DFT results

TbIG (terbium iron garnet) by r²SCAN+D3 (remark: 4f moments left out) → magnetization M 0.2 μB/atom; vs experiment: saturation moment per atom 0.91 μB (garnet, saturation moment at 0 K)
marcasite-type ruthenium diarsenide (space group Pnnm) by HSEsol → heat of formation -0.6 eV per atom
GdIn3 (space group Pm-3m) by DFT-r2SCAN → heat of formation -0.5 eV per atom
tetragonal perovskite PTO by revPBE+D3 → heat of formation -2.3 eV per atom; vs experiment: formation enthalpy -1198.7 kJ/mol (macedonite, 298.15 K)
LiZnN (space group F-43m) by DFT-PBE → cell volume per atom 10 A^3/atom; vs experiment: volume 9.67 Å³/atom (diffraction)
Cs3Sb2I9 (space group P-3m1), on the r2SCAN+rVV10 structure by DFT-HSE06 → calculated direct gap Eg^dir 1.87 eV
NaGe3P3 (space group Pmc2_1) by SCAN → a-axis lattice constant 3.626 angstrom, unit-cell parameter b 8.364 angstrom, cell length c 10.412 angstrom; vs experiment: a = 3.628, b = 8.407, c = 10.332 Å (93 K, diffraction, on the paper's own axes)
CsCl-type HoRh by PET-OMat (a learned potential that was trained on PBE), at its own relaxed structure and not DFT's → cell volume per atom 20 A^3/atom; vs experiment: volume 19.26 Å³/atom (diffraction)
Tb4GaSbS9 (space group Aea2) by DFT-HSE06 (remark: 4f levels left out) → calculated E_gap 3.1 eV; vs experiment: band gap 2.44 eV (orthorhombic)
scheelite-type strontium tungstate by PBE+D3 → calculated direct gap Eg^dir 4.44 eV
body-centered cubic molybdenum by AM05 → magnetization M 0.0 μB/atom
paraelectric antimony sulfoiodide (space group Pnma) by vdW-DF3-opt2, Reuss's bound, as under hydrostatic pressure → bulk elastic modulus 21 GPa
orthorhombic molybdenum(VI) oxide by r²SCAN+D4 → a-axis lattice constant 13.993 angstrom, unit-cell parameter b 3.673 angstrom, cell length c 3.912 angstrom; vs experiment: a = 13.86, b = 3.697, c = 3.962 Å (diffraction, on the paper's own axes)
Li2In2GeSe6 (space group Cc) by r²SCAN+D3 → a-axis lattice constant 12.756 angstrom, unit-cell parameter b 7.434 angstrom, cell length c 12.688 angstrom, lattice parameter β 110.08 degrees; vs experiment: a = 12.723, b = 7.453, c = 12.67 Å (single crystal, 296 K, single-crystal diffraction, on the paper's own axes)
rutile-type manganese(II) fluoride by PET-OMATPES (a learned potential that was trained on r²SCAN), at its own relaxed structure and not DFT's → cell volume per atom 13 A^3/atom; vs experiment: volume 13.11 Å³/atom (diffraction)
tricobalt tetroxide (space group Fd-3m) by DFT-r2SCAN → spin magnetic moment of Co 2.35 μB; vs experiment: ordered moment 3.25 μB (for Co, 4.2 K, Co2+ site)
bismuth zinc oxyborate (space group Pba2) by rVV10 → calculated direct gap Eg^dir 2.50 eV
AuTeI (space group P2_1/c) by optB86b-vdW → a-axis lattice constant 7.184 angstrom, unit-cell parameter b 7.631 angstrom, cell length c 7.403 angstrom, lattice parameter β 105.51 degrees; vs experiment: a = 7.313, b = 7.624, c = 7.255 Å (crystal structure determination, on the paper's own axes)
SrHI3O9 (space group P2_1/c) by HSE06+D3 → calculated direct gap Eg^dir 4.68 eV
δ-erbium(III) sulfide (space group P2_1/m) by DFT (LDA) (remark: 4f levels left out) → calculated E_gap 1.1 eV; vs experiment: band gap 2.58 eV (monoclinic, single crystal)
Zr2InC MAX phase (space group P6_3/mmc) by r²SCANh → isotropic modulus of rigidity 91.5 GPa, aggregate Young's modulus 222 GPa, orientation-averaged Poisson's ratio 0.215, C11 272 GPa, C12 68.6 GPa, C13 62.7 GPa
Li (space group Im-3m) by DFT (LDA) → cell volume per atom 19 A^3/atom; vs experiment: volume 21.05 Å³/atom (20 K, diffraction)
CaC2-type lutetium dicarbide by BEEF-vdW → a-axis lattice constant 3.595 angstrom, cell length c 6.064 angstrom; vs experiment: a = 3.563, c = 5.964 Å (CaC2 type, 297 K, neutron diffraction)
o-Ni4B3 by r²SCAN+rVV10 → heat of formation -0.3 eV per atom; vs experiment: formation enthalpy -179.1 kJ/mol (orthorhombic, 298 K)
α-MnS (space group Fm-3m), on the r2SCAN structure by r²SCAN0 → calculated E_gap 4.1 eV
thorium(IV) nitride (space group R-3m) by r²SCAN-L → heat of formation -1.8 eV per atom; vs experiment: formation enthalpy -1315 kJ/mol (298.15 K, National Bureau of Standards evaluation of thermochemical measurements)
CrB-type ZrPt by r²SCAN+rVV10 → a-axis lattice constant 3.422 angstrom, unit-cell parameter b 10.366 angstrom, cell length c 4.274 angstrom
rock-salt CaSe (space group Fm-3m) by rev-vdW-DF2 → isotropic modulus of rigidity 35.2 GPa, aggregate Young's modulus 86.0 GPa, orientation-averaged Poisson's ratio 0.220, C11 118 GPa, C12 17.7 GPa, C13 17.7 GPa
TmPO4 (space group I41/amd) by HSEsol (remark: 4f levels left out) → calculated E_gap 8.2 eV
paraelectric rubidium dihydrogen phosphate (space group I-42d) by DFT-HSE06 → cell volume per atom 13 A^3/atom; vs experiment: RbH2PO4 (Fdd2): volume 13.04 Å³/atom (diffraction)
double perovskite Ca2InNbO6 by PBE+D3 → electronic dielectric constant 4.79
wurtzite-stannite Li2CdGeS4 by HSE06+D3 → cell volume per atom 20 A^3/atom; vs experiment: volume 21.10 Å³/atom (296 K, diffraction)